Computed values

Pb2HgSn3S6 (space group C2/m); HSE06 hybrid DFT; calculated electronic band gap 0.8 eV
Ag2HgSnS2Se2 (space group Fmm2), -1.2% (001) biaxial strain; r2SCAN meta-GGA (remark: doubtful: the gap is so narrow that the bands may be crossed or inverted); calculated electronic band gap 0.0 eV
Ca2AgAs (space group Fm-3m); HSE06 hybrid DFT (remark: doubtful: the k-points may have missed a band edge, or a crossing of bands); calculated electronic band gap 0.3 eV
CaHgCl2 (space group R-3m), +1.12% shear strain between [0001] and [11-20]; HLE16; calculated electronic band gap 3.1 eV
Ba2MnTeO6 (space group Fm-3m); HSE12 (remark: not the ground state); calculated electronic band gap 3.0 eV
Na2HgSiS4 (space group I-42m), under uniaxial strain of -4.5% in the [110] direction; HISS; calculated electronic band gap 2.9 eV
ScTaN2O (space group Ima2); DSH+SOC; calculated electronic band gap 2.1 eV
NaGeP (space group R3m); r²SCANh+SOC; calculated electronic band gap 1.3 eV
VZrCN (space group P4/nmm), with the lattice vectors of VTiCN; HSE06 hybrid DFT; calculated electronic band gap 0.0 eV
Ag3Cu2 (space group Fmmm); HSEsol; calculated electronic band gap 0.0 eV
ZnFeP2O7 (space group P1); PBEsol+SOC; calculated electronic band gap 0.3 eV
AlB2N3 (space group Imm2), pressure: 2 GPa; MN15; calculated electronic band gap 6.1 eV
ZnHfF6 (space group R-3); r²SCAN+D3(BJ); calculated electronic band gap 6.9 eV
AuSn (space group P2_1/m); HISS; calculated electronic band gap 0.0 eV [lab value: AuSn (B8_1, P63/mmc): band gap 0 eV (a metal, no gap)]
Sr2CaLaIr (space group P4/mmm); WC; calculated electronic band gap 0.0 eV
chalcopyrite MgSnP2, under uniaxial strain of +3.6% in the [110] direction, other dimensions fixed; DD-RSH-CAM; calculated electronic band gap 1.9 eV
ordered AlP0.5Sb0.5 (space group Cm), with the lattice vectors of Ga2PSb; DFT (PBEsol); calculated electronic band gap 0.7 eV
BaAuMg2Si (space group I4mm), on the lattice of BaAuIn2Si; HSE06 hybrid DFT; calculated electronic band gap 0.0 eV
ordered Mg0.5Hg0.5Te (space group P-4m2), -0.5% (001) biaxial strain; r2SCAN meta-GGA; calculated electronic band gap 1.0 eV
NaSnP (space group P6_3mc); HSE06+D3(BJ); calculated electronic band gap 1.0 eV [lab value: optical gap 0.95 eV (from a Tauc plot for an indirect gap, at an unstated temperature, by diffuse reflectance)]
K2S (space group Pnma); DD-r²SCANH+SOC; calculated electronic band gap 4.7 eV
Sr4SbTe2Cl (space group I4/mmm), -2.4% biaxial strain in the (100) plane; r²SCAN50; calculated electronic band gap 3.6 eV
Ga3Al2N2Sb3 (space group I-4m2); HSE06 hybrid DFT; calculated electronic band gap 0.0 eV
MoW2H3 (space group Cmcm); r²SCAN-L; calculated electronic band gap 0.0 eV